At the DFT (PBEsol) level, NaMgAsO4 [I-4] shows a bulk modulus B of 45 GPa. At the DFT (r2SCAN) level, NbNiGe [Pnma] (under biaxial strain of +2% in the (001) plane) shows an a of 6.420 Å, a b-axis length of 3.830 Å, a lattice parameter c of 7.043 Å, a density of 8.601 g/cm³, a mean NN distance of 2.455 Å and a distance from niobium to the closest atom in its first coordination shell of 2.690 Å. At the SevenNet-l3i5 (machine-learned potential) level, TiNi7 [P-6m2] shows a bulk modulus B of 194 GPa. According to DFT (r2SCAN), In3Al2P5 [R3m] (under biaxial strain of -1% in the (11-20) plane) has a mean atomic volume of 23.2 A^3/atom. According to DFT (PBEsol), Ru2NiAl3 [P4/mmm] (-0.8% axial strain in the [001] direction) has a density of electronic states g(E) within roughly 0.2 eV on either side of the Fermi level of 0.574 states/eV per atom, a strain energy of 0.804 meV per atom and a uniaxial normal stress (compression negative) of -2.056 GPa. According to r2SCAN+SOC, Ag3VTe4 [P-43m] (remark: doubtful) has a me* of 3.17 m0. According to DFT-LDA, PtIr2Ge4 [R-3m] has a density of electronic states g(E) within roughly 0.2 eV on either side of the Fermi level of 0.368 states/eV per atom. According to SevenNet-0 (machine-learned potential), Zn2CdSnO4 [Imm2] has a lowest zone-center optical phonon frequency (negative if imaginary) of -90.12 1/cm. According to DFT-LDA, Zr4Ni7Ge6 [Im-3m] has a density of electronic states g(E) within roughly 0.4 eV on either side of the Fermi level of 0.766 states/eV per atom. According to DFT (PBEsol), YNiGe2 [Cmcm] (under biaxial strain of +3% in the (010) plane) has a density of electronic states g(E) within roughly 0.2 eV on either side of the Fermi level of 0.389 states/eV per atom, a strain energy of 10.70 meV per atom and a half-trace of the in-plane stress tensor (compression negative) of 3.529 GPa. At the rVV10 level, C6H12N2O4 [P-1] (at 1 GPa) shows a mean atomic volume of 7.8 A^3/atom. Measurements on C6H12N2O4 (P-1) at ambient pressure find a volume of 8.17 Å³/atom (120 K, diffraction). According to MACE-MPA-0 (machine-learned potential), NbPt [Pm-3m] has a ΔEf of -0.32 eV/atom. According to DFT (PBEsol), spinel ZnGa2O4 [Fd-3m] ((001) in-plane biaxial strain of +1.5%, no out-of-plane cell relaxation) (remark: doubtful) has a harmonic average of the effective mass of holes over crystal directions of 1.639 m0. At the PET-OMat-S (machine-learned potential) level, CaNi2O3 [Immm] shows a VRH shear modulus G of 84.24 GPa, an aggregate Young's modulus Y (VRH) of 212.3 GPa, a highest Γ-point phonon frequency of the simulation cell of 551.5 1/cm, an isotropic Poisson ratio (VRH) of 0.260, a polycrystalline longitudinal sound velocity of 7.045 km s⁻¹ and a polycrystalline shear wave velocity of 4.012 km s⁻¹. According to DFT (PBEsol), MoRhCo [P2_1/m] (remark: without LO-TO splitting) has a highest phonon wavenumber at q = 0 (without LO–TO splitting) of 271 1/cm. At the hybrid DFT (HSE06) level, La2YO2 [I4/mmm] shows a mean atomic volume of 29.4 A^3/atom.